Computed values

Q: What does r2SCAN give for CoRh2Zn [#225]?
A: The maximum on-site magnetic moment is 2.44 Bohr magnetons, the saturation magnetization is 0.85 T, the absolute value of the spin polarization at E_F is 81 % and the ferromagnetic stabilization energy relative to the lowest competing magnetic order is 80.1 meV per magnetic atom.

Task: estimate the r2SCAN result for K3Ca2Cm3S8 [#166].
Answer: maximum on-site magnetic moment 6.70 Bohr magnetons

Task: estimate the r2SCAN result for Cr2ReO6 [#136].
Answer: maximum on-site magnetic moment 2.38 Bohr magnetons, saturation magnetization 0.89 T and ferromagnetic stabilization energy relative to the lowest competing magnetic order 3 meV per magnetic atom
Measurements on Cr2ReO6 (P42/mnm) find an ordered moment of 1.63 μB (for Cr, 2 K, neutron powder diffraction).

Q: What does r2SCAN+U give for FePO4 [#15]?
A: The maximum on-site magnetic moment is 3.90 Bohr magnetons, the saturation magnetization is 0.00 T and the ferromagnetic stabilization energy relative to the lowest competing magnetic order is -24 meV per magnetic atom.
Measurements on FePO4 (Pnma) find an ordered moment of 4.15 μB (for Fe, at 2 K, by neutron diffraction, on a powder).

Q: What does r2SCAN give for ThMnC [#131]?
A: The maximum on-site magnetic moment is 2.90 Bohr magnetons, the saturation magnetization is 0.00 T, the absolute value of the spin polarization at E_F is 0.0 % and the ferromagnetic stabilization energy relative to the lowest competing magnetic order is -124.1 meV per magnetic atom.

Task: estimate the r2SCAN+U result for NaFeTcCl6 [#5] (remark: the magnetic order is undecided).
Answer: maximum on-site magnetic moment 3.60 Bohr magnetons, saturation magnetization 0.11 T and ferromagnetic stabilization energy relative to the lowest competing magnetic order -1 meV per magnetic atom

Task: estimate the r2SCAN result for LuZrSb [#139].
Answer: maximum on-site magnetic moment 0.03 Bohr magnetons, saturation magnetization 0.02 T, absolute value of the spin polarization at E_F 10 % and ferromagnetic stabilization energy relative to the lowest competing magnetic order 2 meV per magnetic atom

Q: What does r2SCAN give for Nb2Fe3Si [P63/mmc]?
A: The maximum on-site magnetic moment is 2.29 Bohr magnetons, the saturation magnetization is 0.00 T, the absolute value of the spin polarization at E_F is 0.0 % and the ferromagnetic stabilization energy relative to the lowest competing magnetic order is -23 meV per magnetic atom.

Q: What does r2SCAN give for LuFeNi2B2 [#65]?
A: The maximum on-site magnetic moment is 0.81 Bohr magnetons, the saturation magnetization is 0.00 T, the absolute value of the spin polarization at E_F is 0.0 % and the ferromagnetic stabilization energy relative to the lowest competing magnetic order is -16 meV per magnetic atom.

Task: estimate the r2SCAN result for FeBe [#123].
Answer: maximum on-site magnetic moment 2.38 Bohr magnetons, absolute value of the spin polarization at E_F 48 % and ferromagnetic stabilization energy relative to the lowest competing magnetic order 58 meV per magnetic atom

Task: estimate the r2SCAN+U result for CoUO4 [#74] (remark: the magnetic order is undecided).
Answer: maximum on-site magnetic moment 2.57 Bohr magnetons, saturation magnetization 0.47 T and ferromagnetic stabilization energy relative to the lowest competing magnetic order 0.0 meV per magnetic atom

Task: estimate the r2SCAN result for MoMn2Co3As3 [#44].
Answer: maximum on-site magnetic moment 3.72 Bohr magnetons, saturation magnetization 0.72 T, absolute value of the spin polarization at E_F 100 % and ferromagnetic stabilization energy relative to the lowest competing magnetic order 42 meV per magnetic atom

Task: estimate the r2SCAN result for Lu2Mn3Fe [#40].
Answer: maximum on-site magnetic moment 3.52 Bohr magnetons, saturation magnetization 0.00 T, absolute value of the spin polarization at E_F 0.0 % and ferromagnetic stabilization energy relative to the lowest competing magnetic order -143.3 meV per magnetic atom

Q: What does r2SCAN+rVV10 give for V2Ni3Sb3 [#44]?
A: The maximum on-site magnetic moment is 1.18 Bohr magnetons, the saturation magnetization is 0.00 T, the absolute value of the spin polarization at E_F is 0.0 % and the ferromagnetic stabilization energy relative to the lowest competing magnetic order is -28 meV per magnetic atom.

Q: What does r2SCAN give for Mn4Fe3ZnC2 [#47]?
A: The maximum on-site magnetic moment is 4.28 Bohr magnetons, the saturation magnetization is 1.17 T, the absolute value of the spin polarization at E_F is 9 % and the ferromagnetic stabilization energy relative to the lowest competing magnetic order is -32 meV per magnetic atom.

Q: What does r2SCAN+U give for Na2Ni3O5 [#12] (remark: the magnetic order is undecided)?
A: The maximum on-site magnetic moment is 1.42 Bohr magnetons, the saturation magnetization is 0.24 T, the absolute value of the spin polarization at E_F is 100 % and the ferromagnetic stabilization energy relative to the lowest competing magnetic order is -30 meV per magnetic atom.

Q: What does r2SCAN give for GdZrSb [#139]?
A: The maximum on-site magnetic moment is 7.30 Bohr magnetons, the saturation magnetization is 0.00 T, the absolute value of the spin polarization at E_F is 0.0 % and the ferromagnetic stabilization energy relative to the lowest competing magnetic order is 0.0 meV per magnetic atom.

Task: estimate the r2SCAN result for Ag3CuF6 [#128].
Answer: maximum on-site magnetic moment 1.05 Bohr magnetons, saturation magnetization 0.00 T and ferromagnetic stabilization energy relative to the lowest competing magnetic order -29 meV per magnetic atom

Q: What does r2SCAN give for Ba2NiH5 [#31]?
A: The maximum on-site magnetic moment is 0.68 Bohr magnetons, the saturation magnetization is 0.00 T and the ferromagnetic stabilization energy relative to the lowest competing magnetic order is -21 meV per magnetic atom.

Q: What does r2SCAN give for CoS [#66]?
A: The maximum on-site magnetic moment is 1.06 Bohr magnetons, the saturation magnetization is 0.00 T and the ferromagnetic stabilization energy relative to the lowest competing magnetic order is -61 meV per magnetic atom.

Task: estimate the r2SCAN+U result for CdMnOF2 [#24].
Answer: maximum on-site magnetic moment 4.11 Bohr magnetons, saturation magnetization 0.00 T and ferromagnetic stabilization energy relative to the lowest competing magnetic order -29 meV per magnetic atom

Task: estimate the r2SCAN+U result for MgZn2V3O8 [#2].
Answer: maximum on-site magnetic moment 1.48 Bohr magnetons, saturation magnetization 0.00 T and ferromagnetic stabilization energy relative to the lowest competing magnetic order -3 meV per magnetic atom

Q: What does PBE give for Fe2B [#70]?
A: The maximum on-site magnetic moment is 1.86 Bohr magnetons, the saturation magnetization is 1.55 T, the absolute value of the spin polarization at E_F is 14 % and the ferromagnetic stabilization energy relative to the lowest competing magnetic order is 91 meV per magnetic atom.
Experiment gives Fe2B (I4/mcm) a saturation magnetisation of 1.51 T (293 K). Experiment gives Fe2B (tetragonal CuAl2-type, I4/mcm) an ordered moment of 1.9 μB (for Fe).

Task: estimate the r2SCAN+U result for yavapaiite-type BaMo(PO4)2.
Answer: maximum on-site magnetic moment 1.10 Bohr magnetons, saturation magnetization 0.00 T and ferromagnetic stabilization energy relative to the lowest competing magnetic order -7 meV per magnetic atom
Experiment gives it an ordered moment of 1.42 μB (monoclinic yavapaiite-type, for Mo, 1.5 K, neutron powder diffraction).